DFT results

r²SCAN gives Cs2AuMnBr6 in I4/mmm a volume of 33.8 Å³/atom. GGA-PBEsol gives ScNi2Pt2Zn in Imm2 a volume of 14.4 Å³/atom. PET-OMAD-S (machine-learned potential) gives Au2C3S3 in P-1 a volume of 17.7 Å³/atom. GGA-PBEsol predicts that Al4SeS3Te2 in Cm has a volume of 25.6 Å³/atom. MACE-MPA-0 (machine-learned potential) predicts that BiInAu in P3m1 has a volume of 27.3 Å³/atom. PET-OMAD-S (machine-learned potential) predicts that TaV5C6 in C2/m has a volume of 9.1 Å³/atom. r²SCAN predicts that BaSrAgB2S6 in Cm has a volume of 22.5 Å³/atom. r²SCAN+D3(BJ)-ATM predicts that Ga2Y5Ge2 in Cm has a volume of 24.0 Å³/atom. GGA-PBEsol predicts that gallium orthoarsenate in C2221 has a volume of 15.0 Å³/atom. As measured, GaAsO4 (P3121) has a volume of 13.61 Å³/atom (173 K, diffraction). r²SCAN predicts that Mg2HgZnS4 in I-42m has a volume of 22.6 Å³/atom. PET-OMat-S+D3(BJ) (machine-learned potential) gives SnTiHfS6 in P1 a volume of 21.0 Å³/atom. PET-MAD-S 1.6 (machine-learned potential) gives Nb5Au in P2/m a volume of 18.0 Å³/atom. GGA-PBEsol predicts that Fr2Li2ZnHgSe4 in C222 has a volume of 26.9 Å³/atom. N12 gives ordered LaSe0.5S1.5 in Imm2 a volume of 26.1 Å³/atom. GGA-PBEsol gives CaIn2Te3S in C2 a volume of 30.6 Å³/atom. MACE-MPA-0 (machine-learned potential) predicts that Ga2In2AsSb3 in P3m1 has a volume of 31.5 Å³/atom. PET-MAD-S 1.6 (machine-learned potential) predicts that Ru2SrGe2 in Fddd has a volume of 20.4 Å³/atom. PET-OMat-S (machine-learned potential) predicts that Pt5Ti in P2/m has a volume of 15.4 Å³/atom. r²SCAN predicts that Ru3Ti2Sb2 in R3m has a volume of 16.8 Å³/atom. OFR2 predicts that Al4PAsSb2 in Amm2 has a volume of 25.1 Å³/atom. r²SCAN+D3(BJ) predicts that Cd3Hg5O8 in P1 has a volume of 14.6 Å³/atom. r²SCAN predicts that Pt3Ti3Ge2Si in Imm2 has a volume of 17.3 Å³/atom. r²SCAN gives Mg4CaSrO6 in C2 a volume of 11.5 Å³/atom. PET-OMAD-S (machine-learned potential) gives BaMgH4 in Cmcm a volume of 13.0 Å³/atom. MACE-MPA-0 (machine-learned potential) predicts that Zr2PtPdGa2 in P-6m2 has a volume of 17.4 Å³/atom. r²SCAN predicts that PtNiFe in Cmcm has a volume of 12.8 Å³/atom. HSE predicts that FeBaO6I in P312 (remark: not the ground state) has a volume of 15.1 Å³/atom. HSE gives BaAg2SiS2Te2 in C2 a volume of 28.1 Å³/atom. MACE-MPA-0 (machine-learned potential) predicts that distrontium cuprate in Immm has a volume of 14.9 Å³/atom. Experimentally, it has a volume of 14.54 Å³/atom (diffraction). vdW-DF-cx gives Rb2Li4Br5Cl in C2 a volume of 27.1 Å³/atom. GGA-PBEsol gives ZnCaSO in Pmm2 a volume of 16.8 Å³/atom. r²SCAN gives HfTiCu in I4mm a volume of 16.8 Å³/atom.